## NbRu5 (Cmmm)
hybrid DFT (HSE06) results
volume: 14.0 Å³/atom

## InGaS2 (R3m), -1% uniaxial strain along [0001]
HSE06+D3(BJ) results
volume: 22.8 Å³/atom

## IrSF (P3m1), pressurized to 2 GPa
SevenNet-l3i5+D3(BJ) (machine-learned potential) results
volume: 15.5 Å³/atom

## Sc2InN3 (Immm), +1.6% biaxial strain in the (010) plane
PET-MAD-S 1.6 (machine-learned potential) results
volume: 12.0 Å³/atom

## antiperovskite Co4N, -1.5% (111) biaxial strain
SevenNet-0 (machine-learned potential) results
volume: 10.2 Å³/atom

## CaPt4Ag (F-43m)
PET-MAD-S 1.6 (machine-learned potential) results
volume: 17.9 Å³/atom

## ordered Fe2As0.5P0.5 (Imma)
DFT (PBEsol) results
remark: not the ground state; doubtful: it relaxed to a cell whose proportions differ from the given one's by over 8%
volume: 11.5 Å³/atom

## Ti3Fe2Zn (P4/mmm), at 5 GPa
r2SCAN+rVV10 results
volume: 13.0 Å³/atom

## YCu2Ge2 (I4/mmm)
DFT (r2SCAN) results
volume: 16.7 Å³/atom

## LaSeO (Cmce)
DFT (r2SCAN) results
volume: 21.0 Å³/atom

## BaAg4As2 (R-3m)
PET-OMat-S (machine-learned potential) results
volume: 22.6 Å³/atom

## Na5CuSb2 (R-3m)
DFT (r2SCAN) results
volume: 26.5 Å³/atom

## CoAuNi (I4mm)
BLYP results
volume: 14.3 Å³/atom

## KCoO2 (P4/nmm), -2% (001) biaxial strain
B3LYP results
remark: not the ground state
volume: 14.6 Å³/atom
expt.: unstrained KCoO2 (P4/nmm): volume = 14.36 Å³/atom (diffraction)

## Ru (Pm-3n)
hybrid DFT (HSE06) results
volume: 13.6 Å³/atom
expt.: Ru (P63/mmc): volume = 13.55 Å³/atom (diffraction)

## TaTiNb4Si4 (P4/m)
PET-OMat-S (machine-learned potential) results
volume: 15.9 Å³/atom

## Fr2BaSrF6 (Fm-3m), +2% biaxial strain in the (111) plane
DFT (r2SCAN) results
volume: 24.3 Å³/atom

## Cs2SnHgBr6 (R-3), +1.2% biaxial strain in the (0001) plane
hybrid DFT (HSE06) results
volume: 37.8 Å³/atom

## LuTaO4 (P2/c), +0.8% [010] uniaxial strain
DFT (r2SCAN) results
volume: 12.0 Å³/atom
expt.: unstrained LuTaO4 (P2/c): volume = 11.92 Å³/atom (diffraction)

## ZnInF5 (C2/c)
hybrid DFT (HSE06) results
volume: 13.7 Å³/atom

## Cd3Ir2Ag (P4/mmm)
DFT (r2SCAN) results
volume: 17.1 Å³/atom

## BaAl2AgSi (I4mm)
DFT (r2SCAN) results
volume: 22.2 Å³/atom

## GeSiC2 (R3m), at 5 GPa
DFT (r2SCAN) results
volume: 11.3 Å³/atom

## S (Cmme)
BEEF-vdW results
volume: 29.0 Å³/atom
expt.: S (Fddd): volume = 25.76 Å³/atom (298 K, diffraction)